cubic CuRh<sub>2</sub>O<sub>4</sub>, at 6 gigapascals
functional: MACE-MPA-0 (machine-learned potential)
volume: 11.0 Å³/atom
measured: CuRh2O4 (I41/amd) at ambient pressure: volume = 10.76 Å³/atom (295 K, diffraction)

antiperovskite Ca<sub>3</sub>SnO (No. 221)
functional: SevenNet-l3i5 (machine-learned potential)
volume: 22.8 Å³/atom
measured: volume = 22.59 Å³/atom (diffraction)

PtPdNi<sub>2</sub>Si<sub>4</sub> (No. 6), ε<sub>biax</sub> = -2% in the (010) plane
functional: PW91
volume: 13.7 Å³/atom

TiAl3-type VPd<sub>3</sub>, ε<sub>biax</sub> = -1.2% in the (001) plane
functional: PET-OMat-S (machine-learned potential)
volume: 14.5 Å³/atom
measured: unstrained VPd3 (I4/mmm): volume = 14.34 Å³/atom (diffraction)

TiSiC2 (P63mc), at 4 GPa
functional: PBE
volume: 11.6 Å³/atom

FeCo<sub>2</sub>PtAl<sub>8</sub> (No. 123), at 4 gigapascals
functional: PET-MAD-S 1.6 (machine-learned potential)
volume: 15.0 Å³/atom

ZrTi<sub>2</sub>N<sub>3</sub> (No. 139), -1.5% uniaxial deformation along [100]
functional: MACE-MPA-0 (machine-learned potential)
volume: 10.6 Å³/atom

Sn<sub>3</sub>C<sub>2</sub>Ge (No. 156), at 4 gigapascals
functional: r²SCAN+rVV10
volume: 18.8 Å³/atom

Ru4GeSi3 (R3), -1.5% biaxial strain in the (0001) plane
functional: PBEsol
volume: 13.0 Å³/atom

SrTiO<sub>3</sub> (No. 74), ε<sub>biax</sub> = -2.4% in the (001) plane
functional: MACE-MPA-0 (machine-learned potential)
volume: 11.9 Å³/atom
measured: unstrained SrTiO3 (Pm-3m): volume = 11.91 Å³/atom (diffraction)

ScHf<sub>3</sub>Al<sub>12</sub> (No. 99), -1% uniaxial deformation along [001]
functional: SevenNet-l3i5 (machine-learned potential)
volume: 17.2 Å³/atom

HfVS<sub>4</sub> (No. 115)
functional: vdW-DF
volume: 19.9 Å³/atom

ScGe<sub>2</sub>InTe<sub>5</sub> (No. 156), ε<sub>biax</sub> = -0.5% in the (0001) plane
functional: rVV10
volume: 30.1 Å³/atom

Ga3PAs2 (Imm2)
functional: PET-OMAD-S (machine-learned potential)
volume: 21.8 Å³/atom

Li2HCl (P4/mbm)
functional: PBE
volume: 14.0 Å³/atom

TiMo (No. 65)
functional: PBE
volume: 15.9 Å³/atom

Mg<sub>2</sub>CdZnS<sub>4</sub> (No. 8)
functional: PBEsol+D3(BJ)
volume: 22.0 Å³/atom

CeYCo<sub>4</sub>Si<sub>4</sub> (No. 12), ε<sub>biax</sub> = +2% in the (001) plane
functional: LDA
volume: 14.5 Å³/atom

GaAlN<sub>2</sub> (No. 26)
functional: PBEsol
volume: 10.9 Å³/atom

rock-salt InN (No. 225)
functional: rSCAN
volume: 12.5 Å³/atom
measured: InN (P63mc): volume = 15.39 Å³/atom (diffraction)

Sn<sub>3</sub>Si<sub>7</sub> (No. 160), ε<sub>biax</sub> = -0.75% in the (0001) plane
functional: MACE-MPA-0 (machine-learned potential)
volume: 24.4 Å³/atom

ZnCu<sub>2</sub> (No. 139)
functional: PBE
volume: 12.7 Å³/atom

chalcopyrite CuGaSe<sub>2</sub> (No. 122)
functional: SevenNet-0 (machine-learned potential)
volume: 22.6 Å³/atom
measured: volume = 21.76 Å³/atom (293 K, diffraction)

Cd<sub>3</sub>SeTe<sub>2</sub> (No. 186)
functional: bond-order (force field)
volume: 31.8 Å³/atom

IrO2 (Pa-3)
functional: rVV10
volume: 10.3 Å³/atom
measured: IrO2 (P42/mnm): volume = 10.68 Å³/atom (diffraction)

Gd<sub>2</sub>Rh<sub>9</sub>B<sub>4</sub>C<sub>2</sub> (No. 191)
functional: PBE+U
volume: 13.6 Å³/atom

Pd2Ni2GeSi (P-6)
functional: SevenNet-l3i5 (machine-learned potential)
volume: 13.3 Å³/atom

ScGa<sub>3</sub>O<sub>6</sub> (No. 146)
functional: r2SCAN
volume: 10.1 Å³/atom

Mo<sub>2</sub>Re<sub>2</sub>S<sub>7</sub>Se (No. 156), ε<sub>biax</sub> = +1.5% in the (0001) plane
functional: PBE+D3(BJ)
volume: 17.6 Å³/atom

InAl<sub>4</sub>P<sub>5</sub> (No. 160), +0.5% uniaxial deformation along [0001]
functional: PBEsol
volume: 21.4 Å³/atom

PbBeS<sub>2</sub> (No. 160)
functional: LDA
volume: 21.3 Å³/atom

EuTiO3 (Pm-3m), at 6 GPa
functional: PET-OMat-S (machine-learned potential)
volume: 11.8 Å³/atom
measured: EuTiO3 (Pm-3m) at ambient pressure: volume = 11.91 Å³/atom (diffraction)